Sm2Mn3Sb4S12 (C2/m): theory against experiment

Volume. Calculations give 19.93 Å³/atom with DFT-LDA, 22.22 Å³/atom with DFT (PBE), 22.25 Å³/atom with HSE06 hybrid DFT, 23.75 Å³/atom with LAK, 21.39 Å³/atom with optB86b-vdW, 21.97 Å³/atom with optB88-vdW, 22.91 Å³/atom with BEEF-vdW, 20.97 Å³/atom with vdW-DF-cx, 22.11 Å³/atom with r2SCAN meta-GGA, 22.46 Å³/atom with rVV10, 20.71 Å³/atom with DFT (PBEsol), 23.47 Å³/atom with RPBE, 22.39 Å³/atom with r2SCAN0 and 22.3 Å³/atom with PBE0. Experiment gives 22.05 Å³/atom (293 K, diffraction).